DFT (LDA) run on Cd2MgS5Zn2 [Imm2], -0.5% (001) biaxial strain finished: calculated electronic band gap = 1.44 eV
evGW0@r2SCAN run on B2O4SSeY2 [Cm] finished: calculated electronic band gap = 4.80 eV
HISS run on CaGe2IrRu [I-4m2] finished: calculated electronic band gap = 0.00 eV
HSE06+D3(BJ) run on Cl2FOP [P21/c] finished: calculated electronic band gap = 6.99 eV
r2SCAN+D3(BJ) run on Cs2TeO4 [I4/mmm], on the lattice of Rb2TeO4 finished: calculated electronic band gap = 1.98 eV
DFT-HSE06 run on Cs2Na2OIBr [I4mm] finished: calculated electronic band gap = 2.79 eV
HSEsol run on AsBaSb [Amm2] finished: calculated electronic band gap = 0.00 eV
HSE06+D3(BJ) run on m-GaTe, uniaxial strain ε = +4.5% along [010] finished: calculated electronic band gap = 1.21 eV; vs experiment: GaTe (C2/m): band gap = 1.79 eV (roughly, extrapolated from 10 K, by photoreflectance, on a single crystal)
r2SCAN+rVV10+SOC run on C2NbV2 [R-3m] finished: calculated electronic band gap = 0.00 eV
SCAN+rVV10 run on YMoN3 [Ama2] finished: calculated electronic band gap = 1.28 eV
rMS-RPBEl run on Ru2Rh2Co [Immm] finished: calculated electronic band gap = 0.00 eV
DFT-HSE06 run on BaIPtSr [P21/m] finished: calculated electronic band gap = 0.00 eV
BEEF-vdW run on GaIn3N3Sb [Pm] finished: calculated electronic band gap = 0.00 eV
PBEsol+DMFT run on BCoMn [Fmmm] finished: calculated electronic band gap = 0.00 eV
WC run on Cu3InSb2 [I4/mmm] finished: calculated electronic band gap = 0.00 eV
DFT-HSE06 run on Sr2IrZnC [P4/mmm], on the lattice of Sr2IrAuC finished: calculated electronic band gap = 0.00 eV
DFT-r2SCAN run on CoNiZnSn [I-4m2], on the lattice of CoNiZnGe finished: calculated electronic band gap = 0.00 eV
HSE06+D3(BJ) run on NbPt2S6Se2Ta [Cm], (001) in-plane biaxial strain of -4.5%, no out-of-plane cell relaxation finished: calculated electronic band gap = 0.00 eV
ωB97X run on Al2CO [I-42d] finished: calculated electronic band gap = 7.72 eV
DD-RSH-CAM run on B2NP [P-4m2], at 4 GPa finished: calculated electronic band gap = 2.12 eV
DFT-r2SCAN run on Cd2S3TeZn2 [P3m1], in the unit cell of Mg2Zn2S3Te (remark: doubtful: the gap is so narrow that the bands may be crossed or inverted) finished: calculated electronic band gap = 0.08 eV
DFT-HSE06 run on InMnO3 [P63/mmc], at a pressure of 3 GPa (remark: doubtful) finished: calculated electronic band gap = 0.38 eV
DFT-PBEsol run on Lu3P6YZr2 [Amm2], +0.75% (010) biaxial strain finished: calculated electronic band gap = 0.00 eV
DFT-HSE06 run on La2S2Te [Immm] finished: calculated electronic band gap = 2.75 eV